| formula | symmetry | system | theory | remark | result | observed |
|---|---|---|---|---|---|---|
| TaSn2S2Se4 | P3m1, no. 156 | - | rVV10+SOC | - | electronic density of states near the Fermi level (within about 0.2 eV) 0.324 states/eV per atom | - |
| LiYAuAl | F-43m | - | r²SCAN | - | mean atomic volume 18.4 A^3/atom | - |
| MgZn5O6 | P-3m1, no. 164 | at 6 GPa | GGA-PBEsol | - | computed band-gap energy 1.41 eV | - |
| V4GaGeC2 | P-6m2, no. 187 | - | r²SCAN | - | mean atomic volume 11.8 A^3/atom | - |
| Mg2Pb3S5 | R-3m | - | r2SCAN+rVV10 | - | formation energy per atom -1.08 eV per atom | - |
| InSiS3 | C2/m, no. 12 | - | HSE06+D3(BJ) | - | formation energy per atom -0.75 eV per atom | - |
| Rb3ClIBr | Imm2, no. 44 | - | r2SCAN+D3(BJ)-ATM | - | static dielectric constant 5.3 | - |
| K2PtS2 | Immm, no. 71 | - | HSE | - | mean atomic volume 24.4 A^3/atom | volume = 23.82 Å³/atom (diffraction) |
| CaCdOS | P63mc, no. 186 | - | SG4 | - | directionally averaged hole effective mass (harmonic mean) 0.503 m0; polycrystalline shear modulus in the Voigt-Reuss-Hill approximation 28.82 GPa; VRH Young's modulus 76.03 GPa; elastic modulus C11 110.9 GPa; elastic modulus C12 51.31 GPa | - |
| Ca2AlGaSb2O10 | C2, no. 5 | - | HISS+SOC | - | computed band-gap energy 5.72 eV | - |
| ErWO4 | Cmmm | - | GGA-PBEsol | - | formation energy per atom -2.62 eV per atom | - |
| SrAg2Te2 | P-3m1 | - | WC | doubtful: the cell is unstable against strain in DFT | elastic modulus C11 53.23 GPa; elastic modulus C12 58.16 GPa; elastic modulus C13 37.34 GPa; elastic modulus C33 64.36 GPa; elastic modulus C44 -27.09 GPa | - |
| K2NaLiZn2O4 | Cm | - | r2SCAN+rVV10 | - | formation energy per atom -1.59 eV per atom | - |
| CsVSe2 | C2/c, no. 15 | - | PET-OMat-S (machine-learned potential) | - | formation energy per atom -0.98 eV per atom | - |
| VNbWC3 | I4mm, no. 107 | - | HSE | - | lowest zone-center optical phonon frequency (negative if imaginary) 137.0 cm^-1 | - |
| BeZnSe2 | Pmc21, no. 26 | - | HSE | - | computed lowest direct band-gap energy E_dir 3.490 eV | - |
| Ta2WO8 | Cm | +1.5% biaxial strain in the (001) plane | SevenNet-0 (machine-learned potential) | - | lowest zone-center optical phonon frequency (negative if imaginary) -153.6 cm^-1 | - |
| CdSiN2 | I-42d, no. 122 | at 8 GPa | GGA-PBEsol | - | lowest zone-center optical phonon frequency (negative if imaginary) 128.8 cm^-1; lattice thermal conductivity (κxx + κyy + κzz)/3 at 300 K 31.03 W m⁻¹ K⁻¹; in-plane (⊥ c) lattice thermal conductivity at 300 K 32.53 W m⁻¹ K⁻¹; lattice thermal conductivity parallel to c (300 K) 28.04 W m⁻¹ K⁻¹; mean phonon thermal conductivity κph at 300 K, excluding phonon-isotope scattering 33.33 W m⁻¹ K⁻¹ | - |
| chalcopyrite MgSiP2 | I-42d | - | r²SCAN | - | polycrystalline shear modulus in the Voigt-Reuss-Hill approximation 38.43 GPa; VRH Young's modulus 99.38 GPa; elastic modulus C11 130.7 GPa; elastic modulus C12 54.83 GPa; elastic modulus C13 66.87 GPa; elastic modulus C33 90.00 GPa | - |
| tellurium disulfide | R-3m, no. 166 | -2% biaxial strain in the (0001) plane | HSE06+D3 | without LO-TO splitting | top zone-centre optical mode 327 cm^-1 | - |
| In4NP2As | Pmm2, no. 25 | - | PET-OMAD-S (machine-learned potential) | - | bulk modulus B0 73 GPa | - |
| 9R-barium ruthenate | - | +0.8% uniaxial strain along [0001] | r2SCAN+SOC | - | mean atomic volume 13.8 A^3/atom | unstrained BaRuO3 (R-3m): volume = 13.78 Å³/atom (diffraction) |
| In3Ga2As2P3 | R3m, no. 160 | - | HSE | doubtful: it includes the strain energy of another functional's geometry | formation energy per atom -0.35 eV per atom | - |
| KBO2 | I-42d | - | SevenNet-0 (machine-learned potential) | - | formation energy per atom -2.10 eV per atom | KBO2 (trigonal, R-3c): formation enthalpy = -982 kJ/mol |
| barium thioaluminate | I422, no. 97 | - | r2SCAN+SOC | - | computed lowest direct band-gap energy E_dir 4.233 eV | BaAl2S4 (cubic, Pa-3): band gap = 4.1 eV |
| Mn2RhB2 | Cmmm, no. 65 | +3% shear strain between [010] and [001] | GGA-PBEsol | without LO-TO splitting | top zone-centre optical mode 783 cm^-1 | - |
| Na2AuPO4 | I-42m, no. 121 | on the lattice of Na2AgPO4 | GGA-PBEsol | doubtful | ⟨ε∞⟩ 3.808; static refractive index n(0) averaged over directions 1.951 | - |
| ZnLa2 | Cmcm | - | HSE | - | electronic density of states near the Fermi level (within about 0.2 eV) 0.915 states/eV per atom | - |
| YGa4ScN6 | P3m1, no. 156 | - | r²SCAN | - | lowest zone-center optical phonon frequency (negative if imaginary) 33.28 cm^-1; ⟨ε∞⟩ 5.976; static refractive index n(0) averaged over directions 2.445; ne − no -0.070 | - |
| CsCd2GaSe4 | I-42m, no. 121 | - | GGA-PBEsol | - | formation energy per atom -0.65 eV per atom | - |
| CuAgCdSnS4 | I-4, no. 82 | - | mBJ | - | computed band-gap energy 0.70 eV | - |
| BaCdO2 | Pnma, no. 62 | - | r²SCAN | without LO-TO splitting | top zone-centre optical mode 484 cm^-1 | - |